Simulation summary

Sc4Zr5 (#166), start: r²SCAN by G₀W₀@r2SCAN => hot-electron lifetime at 2 eV (G0W0) 3.7 fs, inelastic mean free path (IMFP) of 2 eV electrons from G₀W₀ 0.7 nm, hot-hole lifetime at 2 eV (G0W0) 2.0 fs, inelastic mean free path (IMFP) of 2 eV holes from G₀W₀ 0.7 nm, inelastic mean free path (IMFP) of 5 eV electrons from G₀W₀ 0.3 nm
Ba2CdTe3 (#62) by r2SCAN+rVV10 => mean atomic volume 37.4 Å³/atom; vs measured: volume 37.20 Å³/atom (293 K, diffraction)
scheelite-type barium molybdate(VI) by r2SCAN+U => E_f -2.67 eV/atom; vs measured: formation enthalpy -368.5 kcal/mol (298 K)
MnFeGe2 (P21), (210) surface by DFT-r2SCAN => surface energy per unit area 1.03 J/m²
MgAlAsSe (#25), temperature: 300, mass of: Mg, mass: 54.9 by Boltzmann equation in PET-MAD, on a structure that the potential relaxed and DFT didn't, with Mg's mass set to 54.9 => mean phonon thermal conductivity at room temperature from ML-potential Boltzmann transport with mass substitution on one element 12.31 W/m·K, lattice thermal conductivity along the most conductive direction at room temperature from the Boltzmann transport equation (machine-learned potential, atomic mass of one element changed) 17.45 W/m·K, smallest eigenvalue of κ_lat (MLIP, phonon BTE, T = 300 K, one element's mass altered) 8.84 W/m·K, κ_L,max/κ_L,min at room temperature with the mass of one element altered (MLIP, BTE) 1.97, directionally averaged lattice thermal conductivity of the isotopically pure crystal at room temperature from the Boltzmann transport equation using a machine-learned interatomic potential, with a modified mass for one element 12.76 W/m·K, mean frequency-normalised phonon broadening at room temperature from Boltzmann transport using an ML force field with one element's atomic mass artificially changed 0.59 %
BeZnSb4 (P41), temperature: 300 by DFT-r2SCAN => largest eigenvalue of κ_lat (r2SCAN, phonon BTE, T = 300 K) 9.86 W/m·K, average lattice thermal conductivity κ_L at room temperature without isotope scattering (Boltzmann transport equation, r2SCAN) 9.46 W/m·K, 4-phonon to total scattering rate ratio for heat-carrying modes (phonon BTE, r2SCAN, 300 K) 7.8 %, phonon mean free path at 50% cumulative lattice thermal conductivity at room temperature (BTE, r2SCAN) 256.2 nm, r2SCAN phonon thermal conductivity in the a direction at room temperature from Boltzmann transport theory 9.86 W/m·K, phonon thermal conductivity along b at room temperature from r²SCAN Boltzmann transport calculations 9.86 W/m·K
Ru3RhSi4 (Im-3m) by DFT-r2SCAN => E_f -0.59 eV/atom
MnCoSi4(114) surface (#142), no spin by DFT-r2SCAN => surface energy per unit area 2.06 J/m²
BiScS3 (#62) by r2SCANh (remark: without LO-TO splitting) => highest phonon wavenumber at q = 0 (without LO–TO splitting) 339 1/cm
YNbO3 (#4), no spin by r2SCAN+rVV10 => mean atomic volume 12.6 Å³/atom
Rb6PtGe2S8 (#2) by the Bethe-Salpeter equation (on r2SCAN's bands) => BSE-calculated electron–hole binding energy of the lowest-lying spin-singlet exciton 1.471 eV, splitting between the lowest singlet and the lowest bright exciton 1381 meV, energy spacing from the lowest singlet exciton (S_1) to the first nondark one 967 meV, total oscillator strength per unit volume of the lowest-energy bright exciton 0.11 per nm³, f_osc (first bright exciton, optimal polarization) 0.3 per nm³, ΔE_ST 407.4 meV
ScBeZn(10-11) surface (#187) by DFT-r2SCAN => surface energy per unit area 1.36 J/m²